Calculated properties

r2SCAN+U predicts that Ni₂FeSbO₆ (R3) has an atomic volume of 10.6 Å^3/atom. r2SCAN predicts that Mg₄Mn₃Ga₃ (R3) has an atomic volume of 17.5 Å^3/atom. r2SCAN predicts that Co2B (P6222) has an atomic volume of 8.6 Å^3/atom. In experiments on Co2B (I4/mcm), the volume is 8.85 Å³/atom (diffraction). r2SCAN predicts that SrY₂BiSe₆ (P2₁/c) has an atomic volume of 26.9 Å^3/atom. r2SCAN gives Ti3WN6 (C2/m) an atomic volume of 13.8 Å^3/atom. r2SCAN gives ScCr2Co (R3m) an atomic volume of 14.5 Å^3/atom. r2SCAN gives KCo4O8 (I4/m) an atomic volume of 9.7 Å^3/atom. r2SCAN+rVV10 predicts that Sc₂GeS₅ (P2₁/c) has an atomic volume of 22.0 Å^3/atom. r2SCAN+rVV10 gives Sn2GeO6 (P321) an atomic volume of 10.9 Å^3/atom. r2SCAN+U gives Fe₁₁O₁₆ (R-3m) an atomic volume of 10.9 Å^3/atom. r2SCAN+U predicts that In₂CrO₃ (P-3) has an atomic volume of 14.0 Å^3/atom. r2SCAN predicts that Y₂ZnRuO₆ (Ibca) has an atomic volume of 12.8 Å^3/atom. r2SCAN gives Ga7C (P-3m1) an atomic volume of 16.7 Å^3/atom. optB86b-vdW predicts that CdGa₂Te₄ (R-3m) has an atomic volume of 31.8 Å^3/atom. In experiments on CdGa2Te4 (I-4), the volume is 31.32 Å³/atom (diffraction). r2SCAN+rVV10 gives RuWO₆ (P2₁) an atomic volume of 12.3 Å^3/atom. r2SCAN gives MnGa₂Si₃ (C2/m) an atomic volume of 17.6 Å^3/atom. r2SCAN gives CdBe2O3 (Imm2) an atomic volume of 9.1 Å^3/atom. r2SCAN predicts that CrNb₅WO₄ (P4/mmm) has an atomic volume of 13.2 Å^3/atom. r2SCAN predicts that Mg3Zn2O5 (C2/m) has an atomic volume of 9.5 Å^3/atom. r2SCAN predicts that LiCa₂CuSeS₂ (R-3m) has an atomic volume of 20.2 Å^3/atom. r2SCAN predicts that SrLa₃Mn₃AlSi₄B₁₂ (P1) has an atomic volume of 13.7 Å^3/atom. r2SCAN gives Ir3O5 (P21/c) an atomic volume of 10.9 Å^3/atom. r2SCAN predicts that Pd₃AgGe (P2₁/c) has an atomic volume of 15.7 Å^3/atom. r2SCAN gives CaCdTe₂ (P-42₁m) an atomic volume of 32.3 Å^3/atom. r2SCAN gives SrNbVO6 (P21/c) an atomic volume of 14.2 Å^3/atom. r2SCAN predicts that CoNi₃ (P6₃/mmc) has an atomic volume of 10.6 Å^3/atom. r2SCAN+rVV10 gives AgCuPtS₂ (Cmc2₁) an atomic volume of 17.0 Å^3/atom. r2SCAN predicts that K₆Ag₆BrF₂₃ (Cm) has an atomic volume of 17.1 Å^3/atom. r2SCAN predicts that Ru6Si (Cmcm) has an atomic volume of 13.2 Å^3/atom. r2SCAN predicts that ReMnGe₂ (P6₃/mmc) has an atomic volume of 14.9 Å^3/atom. r2SCAN+rVV10 gives Be₃Al₂C₃ (P6₃/mmc) an atomic volume of 8.8 Å^3/atom. r2SCAN+rVV10 gives ZnFeAl₂Te₆ (P1) (spin-restricted) an atomic volume of 29.6 Å^3/atom.